Crystal; Symmetry; System; experiment; Method; Remark; Result
YNaSi2O6; P4/mmm; -; -; SevenNet-l3i5 (machine-learned potential); -; bulk modulus 215 GPa
Fe; Fm-3m; spins ferromagnetic; "Fe (Fe I, Im-3m): density 7.84 g/cm³; Fe (γ, fcc, Fm-3m): a = 3.59 Å"; PBEsol; -; "unit cell dimension a 3.421 Å; calculated density 9.261 g cm⁻³; mean nearest-neighbor separation 2.419 Å"
Cd4S2TeSe; Pmm2; Pm order with 62% unlike pairs; -; PBEsol; -; calculated bandgap 0.37 eV
YSc3Al2N6; Cm; -1% uniaxial strain along [001]; -; PBE; -; "directionally averaged hole effective mass (harmonic mean) 0.442 mₑ; E_strained − E_unstrained 0.774 meV atom⁻¹; uniaxial stress (tension positive) -2.026 GPa"
TaNi3Cu3Ga; Pmmm; -0.8% uniaxial strain along [100]; -; PBEsol; -; largest Ga–ligand distance in the first coordination shell 2.652 Å
K; Im-3m; -; shear modulus 1.3 GPa (bcc), Young's modulus 3.4 GPa, C11 3.7 GPa (300 K), C12 3.14 GPa (cubic, single crystal, 295 K), C44 1.9 GPa (300 K); BLYP; doubtful: the pseudopotential, basis or grid may have caused an error; "Hill shear modulus 2.18 GPa; Hill Young's modulus EH 5.81 GPa; single-crystal elastic constant C11 7.21 GPa; single-crystal elastic constant C12 5.28 GPa; single-crystal elastic constant C44 3.71 GPa"
cesium potassium manganese oxide Cs2K4Mn2O5; P42/mnm; -; -; PBE+U; -; "unit cell dimension a 7.049 Å; cell length c 12.14 Å"
strontium titanium tin oxide Sr2TiSnO6; Fm-3m; -; -; PBE; -; calculated minimum direct band gap 3.016 eV
Ga2SSeTe; -; sheet; -; PBE; -; average DOS within approximately ±0.2 eV of the Fermi level 0.264 states/eV per atom
cubic K2SiF6; -; +1.5% [111] uniaxial strain; unstrained K2SiF6 (Fm-3m): volume 14.99 Å³/atom (diffraction); LDA; -; mean atomic volume 13.1 A^3/atom
magnesium silicide Mg2Si; Fm-3m; -; volume 21.22 Å³/atom (diffraction); AM05; -; mean atomic volume 21.5 A^3/atom
ZnCd4Se4Te; R3m; -1% [0001] uniaxial strain; -; MACE-MPA-0+D3(BJ) (machine-learned potential); -; "E_strained − E_unstrained 0.503 meV atom⁻¹; uniaxial stress (tension positive) -0.554 GPa"